Benchmark for NdB2C2 (P4/mbm)

Volume: calculated: r²SCAN 11.09 Å³/atom | experiment: 10.91 Å³/atom (diffraction)